Within PBEsol, Ag2 Br6 Cs1 Rb1 in No. 123 (P4/mmm chemical order, 33% hetero-pairs) is found to have a calculated E_g of 0.0 eV.
Au3 Ta1 in No. 187 was studied in PBEsol, where its lattice constant a equals 2.916 Å, its lattice parameter c equals 9.317 Å, its volumetric mass density equals 18.68 g cm⁻³ and its mean nearest-neighbor separation equals 2.848 Å.
Experimentally, unstrained Ca2GeO4 (Pnma) has a volume of 14.46 Å³/atom (295 K, diffraction). K2NiF4-type Ca2GeO4 in I4/mmm (+0.75% biaxial strain in the (001) plane) was studied in LDA, where its volume per atom equals 12 A^3/atom.
Cu1 Na1 Se1 in No. 194 was studied in HSE06 (remark: doubtful: it includes the strain energy of another functional's geometry), where its formation enthalpy equals -0.8 eV per atom.
Within r2SCAN, Pb3 Si3 Sn2 in No. 38 (-0.75% (001) biaxial strain) is found to have a volume per atom of 31 A^3/atom.
Within PBEsol, Al1 K1 Te2 in No. 140 is found to have a shear modulus (VRH average) of 13.56 GPa, a VRH Young's modulus of 33.51 GPa, an energy difference ΔE with respect to the C2/c phase of -22.92 meV per atom, a ν_VRH of 0.235 and a polycrystalline P-wave velocity of 3.028 km s⁻¹.
Within HSE06, Pb3MoO6 in C2/m (-3% biaxial strain in the (001) plane, other dimensions held) is found to have a calculated E_g of 1.9 eV.
Within MS0, CaZrPI in R3m (on the lattice of SrZrPI) (remark: doubtful: the average over energy may be far from the value at the Fermi level itself, and can even change the other way) is found to have a near-Fermi-level density of states (DOS, window half-width ≈ 0.2 eV) of 0.428 states/eV per atom.
Within GAM, Li2AlGaTe4 in Pc is found to have a calculated E_g (direct) of 1.642 eV.
In the lab, unstrained Al2 Te3 (phase not stated) shows a band gap of 2.4 eV. Al2 Te3 in No. 109 (uniaxial strain ε = +1.2% along [110]) was studied in PBEsol, where its calculated E_g equals 1.5 eV.
Al5Sb3Se3 in Pmm2 (+2.4% uniaxial strain along [010], other dimensions held) was studied in RS-DDH, where its calculated E_g equals 1.5 eV.
Within PBEsol, Al1 Pd2 Pt2 in No. 139 (uniaxial strain ε = +1% along [100]) is found to have a near-Fermi-level density of states (DOS, window half-width ≈ 0.2 eV) of 0.992 states/eV per atom, an elastic strain energy of 0.605 meV per atom and an applied uniaxial stress (σ > 0 for tension) of 1.284 GPa.
Cl6 Cr1 Mg1 Rb1 in No. 149 (ferromagnetically ordered) was studied in HSE06, where its net magnetization equals 0.3 μB/atom.
Ga2 Ir3 Sr1 in No. 191 (+2.25% shear deformation between [1-100] and [11-20]) was studied in r2SCAN, where its elastic strain energy equals 2.374 meV per atom and its τ equals 1.881 GPa.
C₁₆H₄Cl₄N₄ in No. 2 (pressure: 2 GPa) was studied in r2SCAN+D3(BJ)-ATM, where its calculated E_g (direct) equals 1.710 eV.
Zr3Ti3N in P1 (at 4.5 GPa) was studied in r2SCAN, where its lattice constant a equals 4.887 Å, its cell parameter along the b axis equals 5.176 Å, its lattice parameter c equals 5.441 Å, its volumetric mass density equals 5.861 g cm⁻³, its mean nearest-neighbor separation equals 2.135 Å and its d_min(Zr–first shell) equals 2.204 Å.